Zr2HfTaC2N2 (space group C2/m, no. 12) | r2SCAN | average volume per atom: 12 Å³ per atom
LiAuCl2 (space group R-3m, no. 166) | HSE06 | ΔH_f: -1.1 eV/atom
CrCo3 (space group I4/mmm, no. 139), biaxial ε_∥ = +0.5%, (001) plane | PBEsol (remark: doubtful) | relative change in the (001) interplanar spacing: -0.472 %
BiSbSe3, sheet | HSE06@PBE | IP: 5.8 eV
FeIn5 (space group I4/mcm, no. 140) | r2SCAN (remark: doubtful: two programs disagree under PBEsol) | crystal density: 7.568 g/cm3
ZrAs2O6F2 (space group P-3m1, no. 164), +1.2% uniaxial strain parallel to [0001] | evGW0@r2SCAN | calculated bandgap energy: 7.3 eV
NbVB2 (space group P-1, no. 2) | AM05 (remark: doubtful: it includes the strain energy of another functional's geometry) | energy per atom referenced to the Amm2 atomic arrangement: 14.62 meV atom⁻¹
Ca4Sn2S3O5 (space group Pm, no. 6), biaxial ε_∥ = -1%, (001) plane | r2SCAN | electron effective mass m*: 0.35 m_e
Y2Co2In (space group P4/mbm, no. 127) | PBEsol | bulk modulus B_0: 92 GPa
Au5Sn (space group R32), -1.5% biaxial strain in the (11-20) plane | r2SCAN (remark: doubtful) | energy relative to the unstrained structure: 2.658 meV atom⁻¹
Ba2GeO4 (space group Ama2, no. 40) | r2SCAN | ΔH_f: -2.7 eV/atom
Co2HfGe2 (space group I4/mmm, no. 139) | PBEsol | average volume per atom: 14 Å³ per atom
W3MoS8 (space group Imm2), at 8 GPa | r2SCAN+rVV10 (remark: doubtful) | electron effective mass m*: 0.47 m_e
TiZrO4 (space group C2/m, no. 12), -3% uniaxial strain parallel to [001] | PBEsol | calculated bandgap energy: 3.2 eV; vs measured: unstrained TiZrO4 (alloy, Pbcn): band gap 3.65 eV (diffuse reflectance at room temperature)
BaPbHf2O6 (space group Pmm2, no. 25), +6.75% shear deformation between [001] and [010] | vdW-DF-cx | calculated E_g^dir: 3.655 eV
Sr3Ga3Ge2NbO14 (space group P321, no. 150) | HSE06 | ΔH_f: -2.5 eV/atom
Ca3Sc2O6 (space group I4/mmm, no. 139) | LAK | electron effective mass m*: 1.50 m_e
Cr2FeGaN (space group P4/mmm, no. 123), biaxial ε_∥ = +1.2%, (001) plane | PBEsol | magnetic moment: 0.3 μB per atom
VNb2Cr2N5 (space group Imm2) | HSE12 | largest local magnetic moment (spin contribution): 2.471 μ_B
Cs2PbZn2S4 (space group C2/m), +0.8% biaxial strain in the (001) plane | r2SCAN-L | calculated bandgap energy: 1.8 eV
Rh2CuAl3 (space group P4/mmm, no. 123) | SevenNet-l3i5 (machine-learned potential) | bulk modulus B_0: 170 GPa
MgCl2, sheet, -0.5% biaxial strain in its plane | r2SCAN (remark: without LO-TO splitting) | top zone-centre optical mode: 405 cm-1
Mn4CoCu7Al4 (space group P-43m, no. 215) | r2SCAN | DOS near E_F (about ±0.4 eV): 0.364 states/eV per atom | near-E_F spin polarization: -15.24 % | largest local magnetic moment (spin contribution): 3.679 μ_B
D022 VPd3 (space group I4/mmm, no. 139) | LDA+SOC | DOS near E_F (about ±0.2 eV): 0.915 states/eV per atom | largest local magnetic moment (spin contribution): 0.022 μ_B